First-principles data

| Formula | Symmetry | Method | Remark | net spin moment [Bohr magnetons per atom] | observed |
|---|---|---|---|---|---|
| C40 TaSi2 | P6422 | PBE0 | - | 0.00 | - |
| La4FeSb2Se10 | Pbcm | GGA-PBE | in its own antiferromagnetic order | 0.00 | - |
| β-pyrochlore RbOs2O6 | - | AM05 | - | 0.00 | - |
| Eu3In2P4 | Pnnm | BLYP | - | 2.32 | - |
| AuCu3-type LuPt3 | - | GGA-PBEsol | - | 0.00 | - |
| BaGd2ZnO5 | Pnma | HSE06 hybrid DFT | in its own antiferromagnetic order | 0.00 | - |
| rock-salt CrN | Fm-3m | PBE0 | in its own antiferromagnetic order | 0.00 | - |
| α-MnAs | - | BEEF-vdW | - | 1.64 | saturation moment per atom 1.7 μB (hexagonal NiAs-type, single crystal, 0 K, magnetization) |
| K2EuGeSe5 | P21/c | LAK | - | 0.78 | - |
| Cr2N | P-31m | HSEsol | - | 0.04 | - |
| rhodochrosite (MnCO3) | - | GGA-PBE | in its own antiferromagnetic order | 0.00 | - |
| RbFeMo2O8 | P-3m1 | rVV10 | in its own antiferromagnetic order | 0.00 | - |